Within r2SCAN+rVV10, Ga$_{11}$AlO$_{18}$ (space group P3) is found to have a total magnetic moment per atom of 0.00 μ_B/atom.
Within r2SCAN+rVV10, N3S4O2F (space group P21/c) is found to have a V/N of 15.7 Å^3/atom.
FeNiSi (space group Pnma) (spin-restricted) was studied in r2SCAN meta-GGA, where its volumetric mass density equals 7.52 g/cm^3, its E$_{coh}$ per atom equals 4.83 eV atom⁻¹ and its DOS at the Fermi level equals 0.836 per eV per atom.
BiMg$_2$ScMo$_6$O$_{24}$ (space group P2$_1$) was studied in r2SCAN meta-GGA, where its volumetric mass density equals 3.60 g/cm^3, its energy relative to the most stable decomposition products equals 47 meV per atom and its E$_{coh}$ per atom equals 5.51 eV atom⁻¹.
The (-221) surface plane of Mg$_{11}$BeSi$_{12}$As$_{24}$ (space group P1) was studied in r2SCAN meta-GGA, where its surface energy per unit area equals 0.74 J m⁻².
Cu_i in LuYAl2O6 (space group P2_1/m, #11) was studied in the study of a defect (r2SCAN, against HSE06's band edges), where its energy of formation of the defect with the Fermi energy at the gap centre, in the growth limit that favours it equals 6.31 eV and its mid-gap formation enthalpy ΔH$_f$ of the Cu interstitial (Δμ_Cu = 0 relative to the element) equals 6.31 eV.
LiPr$_2$Ni$_2$ (space group Cmmm) was studied in r2SCAN meta-GGA (remark: 4f moments left out; the magnetic order is undecided), where its total magnetic moment per atom equals 0.06 μ_B/atom.
CaAl$_2$O$_4$ (space group Pmmn) was studied in HSE06 hybrid DFT, where its calculated energy band gap equals 6.42 eV.
SrAs$_2$O$_6$ (space group P-31m) (ion: Mn2+, site: Sr) was studied in a hybrid's calculation of manganese's light (HSE06 ΔSCF on r2SCAN+U's structure, scaled to measurement), where its luminescence energy of divalent manganese equals 2.61 eV.
ScMoO$_2$ (space group C2/c) was studied in r2SCAN+U, where its total magnetic moment per atom equals 0.00 μ_B/atom.
Al$_2$VO$_4$(PO$_4$) (space group C2) was studied in r2SCAN meta-GGA, where its r2SCAN electronic dielectric constant equals 2.40.
Within r2SCAN meta-GGA, Al14Si3N18 (space group P3m1) is found to have a ΔH$_f$ of -1.49 eV atom⁻¹.
MgBeSn2P4 (space group I-4) was studied in r2SCAN meta-GGA, where its V/N equals 22.3 Å^3/atom.
Li2InRhF8 (space group P21212) was studied in HSE06 hybrid DFT, where its calculated energy band gap equals 3.45 eV.
Within HSE06 hybrid DFT, In$_3$GaO$_6$ (space group R-3) is found to have a V/N of 12.2 Å^3/atom.
CdZnF$_4$ (space group I4$_1$/a) was studied in r2SCAN meta-GGA, where its V/N equals 12.3 Å^3/atom.
Within r2SCAN+rVV10, Ba$_5$Zn$_3$O (space group P4/mmm) is found to have a total magnetic moment per atom of 0.00 μ_B/atom.
Within r2SCAN meta-GGA, the (311) surface plane of ScPd$_7$ (space group Cmmm) is found to have a surface energy per unit area of 1.77 J m⁻².
The (0001) surface of Ag13Ta12N11 (space group P-6m2) was studied in r2SCAN meta-GGA, where its surface energy per unit area equals 0.91 J m⁻².
Within r2SCAN meta-GGA, Na$_3$C$_2$As (space group R-3m) is found to have a calculated energy band gap of 0.00 eV.
Within r2SCAN+rVV10, LiTeO3 (space group R3) is found to have a modulus of elasticity in shear of 59 GPa and a modulus of elasticity in tension of 141 GPa.
HfTi$_2$O$_6$ (space group Cm) (spin-restricted) was studied in r2SCAN meta-GGA, where its V/N equals 11.4 Å^3/atom.
Within r2SCAN+rVV10, MgAlSbTe (space group Pmn2$_1$) is found to have a modulus of elasticity in shear of 20 GPa and a modulus of elasticity in tension of 53 GPa.
FeIr(BO3)2 (space group R-3) was studied in r2SCAN+U, where its V/N equals 9.1 Å^3/atom.
VNiPt (space group Imm2) was studied in r2SCAN meta-GGA, where its calculated energy band gap equals 0.00 eV.
Within RPBE, the (001) surface plane of MnCo$_5$Pt$_4$ (space group C2) (slab: large) is found to have a ΔE_O (RPBE) of 0.59 eV.
Within r2SCAN meta-GGA, Pt$_7$Ge (space group I-42m) is found to have a volumetric mass density of 19.51 g/cm^3, an E$_{coh}$ per atom of 5.58 eV atom⁻¹ and a DOS at the Fermi level of 1.166 per eV per atom.
Within r2SCAN meta-GGA, FeCoGa6 (space group Cmmm) is found to have a ΔH$_f$ of -0.15 eV atom⁻¹.
HfZrFe4Si2 (space group P4/mmm) was studied in GGA-PBEsol, where its ΔH$_f$ equals -0.56 eV atom⁻¹.
Cd$_2$SnGeN$_4$ (space group I-4) was studied in r2SCAN+rVV10, where its calculated smallest direct gap equals 0.50 eV.
Within r2SCAN meta-GGA, the (110) surface plane of K$_2$GaAlTeSe$_3$ (space group Cmmm) is found to have a surface energy per unit area of 0.23 J m⁻².
Ag$_2$Hg$_4$Ni$_3$F$_{30}$ (space group R-3) was studied in r2SCAN+rVV10, where its bulk modulus equals 36 GPa.